DFT results

AlSrSiH in No. 156 was studied in DFT-r2SCAN, where its cell volume per atom equals 19.1 Å3/atom. Within DFT-r2SCAN, NbVB4 in P6/mmm is found to have a cell volume per atom of 8.5 Å3/atom. Cd4KP3 in No. 123 was studied in DFT-r2SCAN, where its cell volume per atom equals 25.0 Å3/atom. Measurements on Cd4KP3 (R-3m) find a volume of 24.20 Å³/atom (200 K, diffraction). Within DFT-r2SCAN, BeNbB in No. 194 is found to have a cell volume per atom of 10.1 Å3/atom. K4H4O in No. 8 was studied in rev-vdW-DF2, where its cell volume per atom equals 19.5 Å3/atom. Within r2SCAN+rVV10, Al6Li5H2F2 in No. 166 is found to have a cell volume per atom of 11.8 Å3/atom. TlFeO2 in I-42d was studied in DFT-r2SCAN, where its cell volume per atom equals 16.4 Å3/atom. Within r2SCAN+rVV10, RhMg2BaH8 in No. 164 is found to have a cell volume per atom of 10.9 Å3/atom. Ta2Hg2O7 in No. 74 was studied in DFT-r2SCAN, where its cell volume per atom equals 13.1 Å3/atom. PbBrCl3 in No. 11 was studied in r2SCAN+rVV10, where its cell volume per atom equals 28.3 Å3/atom. InZrScN in No. 186 was studied in DFT-r2SCAN, where its cell volume per atom equals 17.3 Å3/atom. Within r2SCAN+D4, RhPS4 in No. 12 is found to have a cell volume per atom of 19.8 Å3/atom. Within DFT-r2SCAN, AlTi2Si3 in No. 38 is found to have a cell volume per atom of 14.5 Å3/atom. Within DFT-r2SCAN, Nb3NaK4O10 in No. 8 is found to have a cell volume per atom of 16.9 Å3/atom. Within r2SCAN+rVV10, ordered TlI0.5Br0.5 in No. 225 is found to have a cell volume per atom of 33.8 Å3/atom. Within DFT-r2SCAN, PtSrBa in No. 62 is found to have a cell volume per atom of 33.4 Å3/atom. KICl2 in No. 61 was studied in r2SCAN+rVV10, where its cell volume per atom equals 31.6 Å3/atom. When KICl2 (P21/c) is measured, the volume is 33.47 Å³/atom (diffraction). Within DFT-r2SCAN, Zn4LiN3 in No. 166 is found to have a cell volume per atom of 12.1 Å3/atom. Within DFT-r2SCAN, Nb2O5 in No. 119 (NSP calculation) is found to have a cell volume per atom of 14.2 Å3/atom. Experiment gives Nb2O5 (C2/c) a volume of 11.91 Å³/atom (diffraction). GaNaTe2 in No. 122 was studied in DFT-r2SCAN, where its cell volume per atom equals 33.9 Å3/atom. Within DFT-r2SCAN, CsRb2LuF6 in P21/c is found to have a cell volume per atom of 20.8 Å3/atom. RbBiO2 in C2/c was studied in DFT-r2SCAN, where its cell volume per atom equals 21.4 Å3/atom. In2ScLiBr6 in No. 225 was studied in r2SCAN+rVV10, where its cell volume per atom equals 28.9 Å3/atom. Within DFT-r2SCAN, calcite LuBO3 in No. 167 is found to have a cell volume per atom of 11.3 Å3/atom. In the lab, LuBO3 (R-3c) shows a volume of 11.31 Å³/atom (diffraction). ScHTeS in No. 36 was studied in HSE06+D3, where its cell volume per atom equals 23.5 Å3/atom. Within r2SCAN+rVV10, BiClF2 in No. 164 is found to have a cell volume per atom of 19.8 Å3/atom. Within DFT-r2SCAN, ZnBe2Hf2 in No. 65 is found to have a cell volume per atom of 14.8 Å3/atom. K2O2 in No. 64 was studied in DFT-r2SCAN, where its cell volume per atom equals 18.8 Å3/atom. When it is measured, the volume is 19.10 Å³/atom (diffraction). Within DFT-r2SCAN, RuNb2 in No. 164 is found to have a cell volume per atom of 16.4 Å3/atom. Within DFT-r2SCAN, Pt5Ti3 in No. 72 is found to have a cell volume per atom of 15.4 Å3/atom. Experiment gives it a volume of 15.21 Å³/atom (diffraction). Within r2SCAN+rVV10, CuCoTiSi in No. 216 is found to have a cell volume per atom of 11.9 Å3/atom. KGeAs in No. 186 was studied in DFT-r2SCAN, where its cell volume per atom equals 27.2 Å3/atom.